{"formula": "InAl7P6As2", "sg": "Cm", "case": "Se substituting for As (site 1 of 2), 1 in 4", "xc": "r2SCAN-L", "calculated widest gap in the density of states around E_F [eV]": 1.454, "calculated HOMO-LUMO gap [eV]": 0.000}
{"formula": "Ga4Al4PAs7", "sg": "R3", "xc": "HSE", "calculated widest gap in the density of states around E_F [eV]": 0.581, "calculated HOMO-LUMO gap [eV]": 0.581}
{"formula": "Ru3Sn7", "sg": "Im-3m", "xc": "HSE", "remark": "doubtful", "calculated widest gap in the density of states around E_F [eV]": 0.231, "measured": "band gap 0 eV (metallic, no gap)"}
{"formula": "ZrTi2Sn2Se10", "case": "neutral Ti vacancy in a sheet, 30-atom cell", "xc": "HSE", "remark": "doubtful: the moment doesn't fit the electron count, so bands are partly filled on this k-mesh", "calculated widest gap in the density of states around E_F [eV]": 0.471, "calculated HOMO-LUMO gap [eV]": 0.000, "total magnetization of the cell [Bohr magnetons]": 1, "largest on-site spin moment [Bohr magnetons]": 0.295}
{"formula": "α-vanadium(V) oxide", "sg": "Pmmn", "case": "point defect Se_O (1-fold site), site fraction 1/20", "xc": "evGW0@r2SCAN", "calculated widest gap in the density of states around E_F [eV]": 3.141, "calculated HOMO-LUMO gap [eV]": 3.141, "measured": "undoped V2O5 (Pmmn): band gap 2.1 eV"}
{"formula": "LaY3O6", "sg": "R3", "case": "point defect v_La^{0}, 70 atoms/cell", "xc": "HISS", "calculated widest gap in the density of states around E_F [eV]": 3.455, "calculated HOMO-LUMO gap [eV]": 2.891, "total magnetization of the cell [Bohr magnetons]": 3, "largest on-site spin moment [Bohr magnetons]": 0.804}
{"formula": "Sr2CaPbSe4", "sg": "P2/m", "case": "point defect Al_Pb, site fraction 1/4", "xc": "DD-RSH-CAM", "remark": "doubtful: a hybrid seldom loses a moment, so this one has probably kept a false state from its start", "calculated widest gap in the density of states around E_F [eV]": 1.795, "calculated HOMO-LUMO gap [eV]": 0.000, "total magnetization of the cell [Bohr magnetons]": 0.000, "largest on-site spin moment [Bohr magnetons]": 0.000}
{"formula": "Sn3S4Se2", "case": "point defect Se_Sn^{0} (next to 5 S and 1 Se) in a sheet, 27 atoms/cell", "xc": "r²SCAN", "calculated widest gap in the density of states around E_F [eV]": 1.450, "calculated HOMO-LUMO gap [eV]": 1.450}
{"formula": "NaCaYF6", "sg": "P3", "case": "neutral F interstitial, 27-atom cell", "xc": "MS1", "calculated widest gap in the density of states around E_F [eV]": 6.302, "calculated HOMO-LUMO gap [eV]": 2.255}
{"formula": "WO3", "sg": "P63cm", "case": "N substituting for O (next to 1 W), 1 in 18", "xc": "HSE12", "calculated widest gap in the density of states around E_F [eV]": 1.879, "calculated HOMO-LUMO gap [eV]": 1.879, "total magnetization of the cell [Bohr magnetons]": 1, "largest on-site spin moment [Bohr magnetons]": 0.575, "measured": "undoped WO3 (monoclinic, P21/c): band gap 2.8 eV"}
{"formula": "BaTl2Cr2O8", "sg": "R-3m", "case": "point defect v_O^{0} (2-fold site), 26 atoms/cell", "xc": "r2SCAN+rVV10", "calculated widest gap in the density of states around E_F [eV]": 0.911, "calculated HOMO-LUMO gap [eV]": 0.805}
{"formula": "Ga3Al4As6Sb", "sg": "Imm2", "case": "neutral Ga-on-Al antisite (site 1 of 4), 28-atom cell", "xc": "r²SCAN", "calculated widest gap in the density of states around E_F [eV]": 1.146, "calculated HOMO-LUMO gap [eV]": 1.146}
{"formula": "chalcopyrite CuAlS2", "sg": "I-42d", "xc": "CAM-B3LYP", "calculated widest gap in the density of states around E_F [eV]": 6.115, "calculated HOMO-LUMO gap [eV]": 6.115, "measured": "band gap 3.49 eV (chalcopyrite, direct)"}
{"formula": "Zn6SSe5", "sg": "Pmm2", "case": "neutral O interstitial, 24-atom cell", "xc": "HSE", "calculated widest gap in the density of states around E_F [eV]": 2.381, "calculated HOMO-LUMO gap [eV]": 2.381}
{"formula": "CaTi2O4-type magnesium aluminum oxide", "case": "point defect Ge_O (next to 3 Al), site fraction 1/24", "xc": "WC", "calculated widest gap in the density of states around E_F [eV]": 2.612, "calculated HOMO-LUMO gap [eV]": 0.660}
{"formula": "Be2Zn3Se5", "sg": "R3m", "xc": "GLLB-SC", "calculated widest gap in the density of states around E_F [eV]": 3.038, "calculated HOMO-LUMO gap [eV]": 3.038}
{"formula": "Ga4Al2BP7", "sg": "R3m", "case": "point defect Cd_Ga (site 4 of 4), site fraction 1/16", "xc": "HSE", "remark": "doubtful", "calculated widest gap in the density of states around E_F [eV]": 1.136, "total magnetization of the cell [Bohr magnetons]": 0.000, "largest on-site spin moment [Bohr magnetons]": 0.000}
{"formula": "BaSrNCl", "sg": "R3m", "case": "point defect La_Sr, site fraction 1/7", "xc": "TASK", "calculated widest gap in the density of states around E_F [eV]": 2.455, "calculated HOMO-LUMO gap [eV]": 0.000}
{"formula": "CuWO3F2", "sg": "P21/m", "case": "point defect Ag_Cu, site fraction 1/4", "xc": "r2SCAN+rVV10", "calculated widest gap in the density of states around E_F [eV]": 1.151, "calculated HOMO-LUMO gap [eV]": 0.754}
{"formula": "ScAlTa2O8", "sg": "P2/m", "xc": "HSE", "calculated widest gap in the density of states around E_F [eV]": 3.941, "calculated HOMO-LUMO gap [eV]": 3.941}
{"formula": "B-niobium(V) oxide", "case": "point defect Zr_Nb, site fraction 1/8", "xc": "HSE", "calculated widest gap in the density of states around E_F [eV]": 2.276, "calculated HOMO-LUMO gap [eV]": 2.024, "total magnetization of the cell [Bohr magnetons]": 1, "largest on-site spin moment [Bohr magnetons]": 0.772, "measured": "undoped Nb2O5 (phase not stated): band gap 3.48 eV"}
{"formula": "RbKAuP", "sg": "Amm2", "case": "Ge substituting for P (6-fold site), 1 in 8", "xc": "r²SCAN", "calculated widest gap in the density of states around E_F [eV]": 0.530, "calculated HOMO-LUMO gap [eV]": 0.530}
{"formula": "chalcopyrite ZnGeP2", "sg": "I-42d", "case": "Co substituting for Zn, 1 in 8", "xc": "HSE", "calculated widest gap in the density of states around E_F [eV]": 1.545, "calculated HOMO-LUMO gap [eV]": 1.545, "total magnetization of the cell [Bohr magnetons]": 3, "largest on-site spin moment [Bohr magnetons]": 2.439, "measured": "undoped ZnGeP2 (chalcopyrite, I-42d): band gap 2.2 eV (298 K)"}
{"formula": "Zn2TiO4 (zinc orthotitanate)", "sg": "Fd-3m", "case": "point defect Li_Zn, site fraction 1/8", "xc": "HSE", "remark": "doubtful: the moment doesn't fit the electron count, so bands are partly filled on this k-mesh", "calculated widest gap in the density of states around E_F [eV]": 4.850, "calculated HOMO-LUMO gap [eV]": 0.000, "total magnetization of the cell [Bohr magnetons]": 0.502, "largest on-site spin moment [Bohr magnetons]": 0.078, "measured": "undoped Zn2TiO4 (cubic inverse spinel, Fd-3m): optical gap 3.44 eV (direct Tauc plot, phase assigned within multiphase powder, diffuse reflectance Tauc plot)"}